DFT results

- MgZnGeO₄ [Imma, orthorhombic]: HSE06+BSE refractive index at 589 nm with excitons 1.911
- MnP-type NiSi [Pnma]: DFT (r2SCAN) volume 11.9 Å³ per atom; vs experimental value: volume 12.10 Å³/atom (diffraction)
- MoMn₂Al [Fm-3m, cubic]: PBEsol+SOC (remark: doubtful) magnetic moment 1.05 μB per atom
- LaSeO3H [P21/m], on the lattice of LaSeO3F: SevenNet-l3i5+D3(BJ) (machine-learned potential) lowest optical phonon at the zone centre (negative if imaginary) 30.89 cm⁻¹
- YGaCO [R-3m, rhombohedral], -4.5% uniaxial strain along [1-100]: DFT (PBEsol) energy relative to the unstrained cell 24.18 meV/atom, uniaxial stress, positive in tension -12.83 GPa
- MgZnSeS [Cc, monoclinic]: PBEsol+D3 formation energy -1.07 eV per atom
- LaY3Se6 [Fdd2]: DFT (r2SCAN) hole mass (harmonic mean over directions) 0.628 m_e, highest zone-centre vibration of the computed cell 228.4 cm⁻¹, energy of mixing from La2Se3 and Y2Se3 in the Fddd structure 19.32 meV/atom
- GaB₂P₃ [P3m1, trigonal], -0.8% biaxial strain in the (0001) plane: hybrid DFT (HSE06) theoretical smallest direct gap 2.123 eV, energy relative to the unstrained cell 1.865 meV/atom, mean in-plane stress, positive in tension -2.564 GPa
- Hf8Al3Pb [P422]: DFT (PBEsol) density of states within about 0.4 eV of the Fermi level 0.923 states/eV per atom, shear modulus (Hill average) 58.40 GPa, Young's modulus (Hill average) 149.5 GPa, highest zone-centre vibration of the computed cell 377.7 cm⁻¹, energy of mixing from Hf2Pb and Hf2Al in the I4/mcm structure -22.77 meV/atom, Poisson's ratio (Hill average) 0.280
- LaY₃ [P-6m2, hexagonal], on the lattice of LaSc3: hybrid DFT (HSE06) (remark: doubtful: the k-mesh, or the interpolation on it, may be too coarse) density of states within about 0.2 eV of the Fermi level 1.318 states/eV per atom, mean Fermi velocity 2.565 10⁵ m/s
- Ca₃MgTe₄ [Pm-3m, cubic]: optB88-vdW energy of mixing from CaTe and MgTe in the Fm-3m structure 28.04 meV/atom
- PtRhB₂ [I-4m2, tetragonal], at 3 GPa: DFT (r2SCAN) lattice constant a 3.772 Å, lattice constant c 7.401 Å, density 10.08 g/cm³, mean distance to the nearest neighbour 1.921 Å, shortest distance from Pt to its first shell of neighbours 2.133 Å, longest distance from Pt to its first shell of neighbours 2.133 Å
- InZn3GaSe6 [R3m]: BEEF-vdW theoretical band gap 0.00 eV
- Sn₂PbSi [P-6m2, hexagonal], -2% uniaxial strain along [0001]: DFT (PBEsol) energy relative to the unstrained cell 2.883 meV/atom, uniaxial stress, positive in tension -1.534 GPa
- Mg₂Au₄Se₅S₃ [P1, triclinic]: DFT (r2SCAN) volume 21.3 Å³ per atom
- HgCd5S4Te2 [R3]: PET-MAD-S 1.6+D3(BJ) (machine-learned potential) shear modulus (Hill average) 13.72 GPa, Young's modulus (Hill average) 37.75 GPa, elastic constant C11 70.15 GPa, elastic constant C12 42.08 GPa, elastic constant C13 38.13 GPa, elastic constant C33 79.33 GPa